Ba2InNbO6 (space group Fm-3m) was studied in hybrid DFT (HSE06), where its theoretical VBM–CBM gap equals 5.2 eV.
Within hybrid DFT (HSE06), NaBa3SbO6 (space group R-3c, #167) is found to have a theoretical VBM–CBM gap of 4.7 eV.
Measurements on TiSnO3 (R-3) find a band gap of 1.82 eV (powder, diffuse reflectance). ilmenite TiSnO3 was studied in hybrid DFT (HSE06), where its theoretical VBM–CBM gap equals 2.2 eV.
FeGa7Al24N32 (space group Cm, #8) was studied in r2SCANh, where its theoretical VBM–CBM gap equals 3.4 eV.
Within DFT (r2SCAN), CaHg(CO3)2 (space group R-3, #148) is found to have a theoretical VBM–CBM gap of 2.6 eV.
Pd2Al (space group Pnma, #62) was studied in DFT (r2SCAN), where its theoretical VBM–CBM gap equals 0.0 eV.
NiAl2S4 (space group P-3m1) was studied in hybrid DFT (HSE06), where its theoretical VBM–CBM gap equals 2.3 eV.
Cu2HgGeSeS3 (space group Pmn21, #31) was studied in DFT (r2SCAN), where its theoretical VBM–CBM gap equals 0.2 eV.
Within hybrid DFT (HSE06), Ba3Mo2O9 (space group R-3c) is found to have a theoretical VBM–CBM gap of 4.4 eV.
Cu2InAlTe4 (space group I-4) was studied in hybrid DFT (HSE06), where its theoretical VBM–CBM gap equals 1.5 eV.
Within hybrid DFT (HSE06), Fe2WO6 (space group P42/mnm, #136) is found to have a theoretical VBM–CBM gap of 3.2 eV.
In3SbTe3 (space group Cm) was studied in hybrid DFT (HSE06), where its theoretical VBM–CBM gap equals 0.8 eV.
CdBe4Te5 (space group I-4) was studied in hybrid DFT (HSE06), where its theoretical VBM–CBM gap equals 2.9 eV.
Within DFT (r2SCAN), LaPdGe2 (space group Cmcm) is found to have a theoretical VBM–CBM gap of 0.0 eV.
Pb2HfZrO6 (space group Cm) was studied in hybrid DFT (HSE06), where its theoretical VBM–CBM gap equals 3.7 eV.
CdAlSbS (space group Pca21) was studied in hybrid DFT (HSE06), where its theoretical VBM–CBM gap equals 1.9 eV.
Within hybrid DFT (HSE06), HgBeTe2 (space group I-42d, #122) is found to have a theoretical VBM–CBM gap of 1.8 eV.
Tb2SiO5 (space group P21/c) was studied in hybrid DFT (HSE06) (remark: 4f levels left out), where its theoretical VBM–CBM gap equals 6.5 eV.
Within hybrid DFT (HSE06), Bi4As2S3 (space group P-3m1, #164) is found to have a theoretical VBM–CBM gap of 0.9 eV.
Within DD-r2SCANH with spin-orbit coupling, PbTiTeO6 (space group P-31c, #163) is found to have a theoretical VBM–CBM gap of 3.3 eV.
Tl24Mg3CdCl32 (space group Pm-3m, #221) was studied in HSEsol, where its theoretical VBM–CBM gap equals 3.2 eV.
spinel MgSc2Te4 was studied in HSEsol, where its theoretical VBM–CBM gap equals 1.1 eV.
Within HSEsol, BiAl(BO3)2 (space group R-3, #148) is found to have a theoretical VBM–CBM gap of 5.6 eV.
As measured, ZnSnO3 (R3c) has a band gap of 3.4 eV. LiNbO3-type ZnSnO3 (space group R3c) was studied in r2SCANh, where its theoretical VBM–CBM gap equals 3.0 eV.
When AgInS2 (I-42d) is measured, the band gap is 1.87 eV (chalcopyrite, 300 K). chalcopyrite silver indium sulfide was studied in DD-r2SCANH with spin-orbit coupling, where its theoretical VBM–CBM gap equals 1.8 eV.
Within DFT (r2SCAN), ScCu2Zn9 (space group I41/amd, #141) is found to have a theoretical VBM–CBM gap of 0.0 eV.
K2SrIn7 (space group Cmcm, #63) was studied in DFT (r2SCAN), where its theoretical VBM–CBM gap equals 0.0 eV.
Within hybrid DFT (HSE06), ZnBe2Se3 (space group Cc, #9) is found to have a theoretical VBM–CBM gap of 3.5 eV.
CaCr(PO4)2 (space group C2/m, #12) was studied in r2SCAN+U, where its theoretical VBM–CBM gap equals 0.3 eV.
NaNd5Se8 (space group I-4, #82) was studied in GW (G₀W₀@r2SCAN) (remark: 4f levels left out), where its theoretical VBM–CBM gap equals 2.8 eV.
Within HSEsol, Cs12Pb11AlBr24Cl12 (space group Cm, #8) is found to have a theoretical VBM–CBM gap of 1.6 eV.
Within r2SCAN+rVV10, Ba2NbO4 (space group I4/mmm, #139) is found to have a theoretical VBM–CBM gap of 0.0 eV.